DFT results

formula & symmetry & case & functional & remark & result & experiment \\
\hline
NbW$_{3}$Se$_{5}$Te$_{3}$ & P3m1 & - & BEEF-vdW & - & mean density of states in a window of roughly ±0.4 eV centred on E$_{F}$ 0.260 states/eV per atom & - \\
CaHe$_{2}$ZrF$_{6}$ & Fm$\bar{3}$m & neutral zirconium-site vacancy (V$_\text{Zr}$), 40-atom cell & r2SCAN & doubtful: the cell's symmetry or starting geometry may have kept it from a lower structure & calculated widest gap in the density of states around E$_{F}$ 6.295 eV; calculated energy gap between occupied and unoccupied states 0.000 eV & - \\
La$_{2}$FeZnO$_{6}$ & R$\bar{3}$ & neutral iron on the lanthanum site (Fe$_\text{La}$), 40-atom cell, from the pure elements & r2SCAN & doubtful: the cells may differ in a second way, such as a distortion that only some of them made, so their differences needn't come from the stated change & formation energy 7.25 eV & - \\
Cs$_{2}$GeF$_{2}$BrCl$_{3}$ & Fmm2 & - & PBEsol & - & mean atomic volume 28.4 Å3/atom & - \\
Zr$_{3}$Co$_{4}$Ge$_{2}$Si$_{2}$ & Immm & - & optB88-vdW & - & mean density of states in a window of roughly ±0.4 eV centred on E$_{F}$ 0.698 states/eV per atom & - \\
ordered Sn$_{0.6}$Si$_{0.3}$Ge$_{0.1}$ & Imm2 & - & r2SCAN & - & mass density 4.988 g/cm3; average nearest-neighbor distance 2.605 angstrom; lattice constant a 4.302 angstrom; cell parameter along the b axis 4.347 angstrom; lattice constant c 30.94 angstrom; Si–neighbour distance averaged over the 4 closest atoms 2.556 angstrom & - \\
VPd$_{9}$Sn$_{2}$ & P4/mmm & indium dopant on a tin site (In$_\text{Sn}$), 1 in 4 & MS-PBEl & doubtful: it includes the strain energy of another functional's geometry & substitutional energy 0.23 eV & - \\
AgCu$_{6}$In & P$\bar{6}$m2 & neutral oxygen interstitial (O$_\text{i}$), 24-atom cell & PBEsol & - & mean density of states in a window of roughly ±0.4 eV centred on E$_{F}$ 0.276 states/eV per atom & - \\
Ba2MgAg3Sn4 & P-4m2 & - & r2SCAN & - & lattice constant a 4.772 angstrom; lattice constant c 12.02 angstrom & - \\
Fe2Ir2O7 & Fd-3m & - & LDA & not the ground state & mean density of states in a window of roughly ±0.4 eV centred on E$_{F}$ 0.881 states/eV per atom; spin polarization near the Fermi level -22.27 %; highest spin magnetic moment among all atomic sites 3.683 μB & - \\
Hf3TiC3N & Amm2 & - & r2SCAN & - & mean atomic volume 11.7 Å3/atom & - \\
Tl$_{3}$In$_{2}$I$_{5}$ & C2/m & - & PBEsol & - & mean atomic volume 40.2 Å3/atom & - \\
PtAuGa$_{2}$ & P$\bar{3}$m1 & - & HSE06 & - & mean density of states in a window of roughly ±0.4 eV centred on E$_{F}$ 0.314 states/eV per atom; shear modulus (VRH average) 17.74 GPa; E$_{VRH}$ 50.64 GPa; second-order elastic constant C$_{11}$ 118.2 GPa; second-order elastic constant C$_{12}$ 116.5 GPa; second-order elastic constant C$_{13}$ 78.21 GPa & - \\
MgInBi & F-43m & - & HSE06 & - & calculated energy gap between occupied and unoccupied states 0.055 eV & - \\
Cs2OsO2F4 & C2/m & - & vdW-DF-cx & doubtful & conduction-band effective mass 4.26 m_e & - \\
CaAg2GeF8 & Cmmm & (010) surface, 3.8 Å film & HSE06 & - & ionization potential (IP) 7.80 eV & - \\
Hf3Ti2C2N3 & Imm2 & - & r²SCAN+SOC & - & mean density of states in a window of roughly ±0.2 eV centred on E$_{F}$ 0.295 states/eV per atom & - \\
Co4Ga3Sn & R-3m & Al substituting for Sn, 1 in 4 & r2SCAN & doubtful & mean density of states in a window of roughly ±0.4 eV centred on E$_{F}$ 0.375 states/eV per atom; spin polarization near the Fermi level 11.44 %; net spin magnetic moment per cell 8.458 μB; highest spin magnetic moment among all atomic sites 0.969 μB & - \\
Hf$_{6}$N$_{5}$ & C2/m & neutral hydrogen interstitial (H$_\text{i}$), 33-atom cell & optB86b-vdW & - & mean density of states in a window of roughly ±0.4 eV centred on E$_{F}$ 0.341 states/eV per atom & - \\
In3AlSb4 & R3m & - & HSE06 & - & calculated widest gap in the density of states around E$_{F}$ 0.727 eV; calculated energy gap between occupied and unoccupied states 0.727 eV & - \\
MgGaAs & C2 & - & LDA & - & mean density of states in a window of roughly ±0.2 eV centred on E$_{F}$ 0.028 states/eV per atom & - \\
AuCu$_{5}$ & P$\bar{6}$2m & - & HSEsol & - & mean density of states in a window of roughly ±0.4 eV centred on E$_{F}$ 0.245 states/eV per atom & - \\
Ta$_{2}$Se & P4/nmm & - & rev-vdW-DF2 & - & mean atomic volume 18.9 Å3/atom & volume = 18.67 Å³/atom (diffraction) \\
Ni$_{2}$AgIn$_{2}$ & - & slab cut parallel to the (0001) plane, about 10 Å thick (on the ordered crystal's own axes), with Pd for the outermost In & LDA & - & mean density of states in a window of roughly ±0.2 eV centred on E$_{F}$ 0.574 states/eV per atom & - \\
La$_{2}$ScGe$_{2}$ & - & slab cut parallel to the (100) plane, about 8 Å thick (on the ordered crystal's own axes), with Lu for the outermost La & MS0 & - & mean density of states in a window of roughly ±0.2 eV centred on E$_{F}$ 0.832 states/eV per atom & - \\
Pd$_{2}$AgSn & Fm$\bar{3}$m & nickel dopant on a palladium site (Ni$_\text{Pd}$), 25% Ni & HSE06 & - & mean density of states in a window of roughly ±0.4 eV centred on E$_{F}$ 0.339 states/eV per atom & - \\
Fe$_{10}$Si & C2/m & - & r2SCAN & - & mean density of states in a window of roughly ±0.4 eV centred on E$_{F}$ 0.560 states/eV per atom; spin polarization near the Fermi level -35.85 %; highest spin magnetic moment among all atomic sites 2.715 μB & - \\
NbNi$_{2}$Al(110) slab & P4/mmm & 9.8 Å film & optB88-vdW & doubtful: it includes the strain energy of another functional's geometry & surface energy σ 2.15 J m-2 & - \\
ZrAuCu(100) slab & I4mm & 8.5 Å film & PBEsol & - & surface energy σ 2.04 J m-2 & - \\
Mn$_{2}$Rh$_{3}$Sb & P$\bar{3}$m1 & copper dopant on a manganese site (Cu$_\text{Mn}$), 1 in 12 & LDA & - & mean density of states in a window of roughly ±0.4 eV centred on E$_{F}$ 0.677 states/eV per atom; spin polarization near the Fermi level -13.77 %; net spin magnetic moment per cell 49.75 μB; highest spin magnetic moment among all atomic sites 3.626 μB & - \\
beta-diniobium carbide & - & lanthanum dopant on a niobium site (La$_\text{Nb}$), 16.7% La & HISS & - & mean density of states in a window of roughly ±0.4 eV centred on E$_{F}$ 0.399 states/eV per atom & - \\
Ta$_{6}$CuPd$_{3}$ & Amm2 & - & PET-MAD-S 1.6 (machine-learned potential) & - & E$_{form}$ -0.21 eV/atom & - \\